First-principles data

HSE12 predicts that a (110) slab of monoclinic SnPd5 [C2/m, #12] (t_film = 10.8 Å) has a workfunction of 4.79 eV.

r²SCAN predicts that a (001) slab of orthorhombic MgCa2O3 [Immm, #71] (t_film = 14.6 Å) has an electron affinity χ of 0.98 eV.

PBEsol predicts that a (10-10) slab of trigonal MoTiN2 [P-3m1, #164] (t_film = 7.4 Å) has a D(E) averaged from about 0.2 eV below to about 0.2 eV above EF of 0.560 states/eV per atom.

r²SCAN gives the As_P defect in tetragonal Cu2PS4 [I-42m, #121] (1 out of 8) an a-axis lattice constant of 5.428 Å, a lattice parameter c of 9.225 Å, a ⟨dNN⟩ (dopant site, 4-fold coordination) of 2.197 Å and a per-atom volume change ΔV/V0 of 0.031 %.

PBEsol gives the Pt_Ni defect in tetragonal AlNiS2 [I-42d, #122] (10% Pt substitution) a D(E) averaged from about 0.4 eV below to about 0.4 eV above EF of 0.621 states/eV per atom, a spin polarisation of the electronic states near the Fermi level of -40.38 %, a total magnetization of the cell of 9.412 Bohr magnetons and a maximum spin magnetic moment on a single atom of 0.755 Bohr magnetons.

BEEF-vdW predicts that a (010) slab of orthorhombic AgPtY [Cmcm, #63] (t_film = 4.8 Å) has a calculated energy band gap of 0.00 eV.

PET-OMAD-S (machine-learned potential) gives monoclinic Ag3CuPd6Sb2 [Cm, #8] a formation energy from the elements of -0.23 eV per atom.

r²SCAN predicts that orthorhombic ZnNb6BaO9 [Pmm2, #25] (intermediate pair) (remark: doubtful) has a pair interaction energy (negative = attractive) of 0.210 eV.

r²SCAN+D3(BJ) gives an ultrathin sheet of 1T-HfSe2 (1 monolayer) a calculated energy band gap of 1.00 eV. As measured, bulk HfSe2 (1T octahedral layered, P-3m1) has a band gap of 1.13 eV.

rev-vdW-DF2 predicts that the Cu_Fe defect in orthorhombic FeB4 (1 out of 8) has a D(E) averaged from about 0.4 eV below to about 0.4 eV above EF of 0.343 states/eV per atom.

r²SCAN gives a (100)-oriented film of Ru2YbSi2 (about 8 Å thick, with iron in place of the outermost ruthenium) (remark: 4f moments left out) a spin polarisation of the electronic states near the Fermi level of -36.51 % and a maximum spin magnetic moment on a single atom of 2.585 Bohr magnetons.

MACE-MPA-0+D3(BJ) (machine-learned potential) gives the C_As defect in orthorhombic Al3BP3As [Pmm2, #25] (1 out of 4) a substitution energy of 0.70 eV.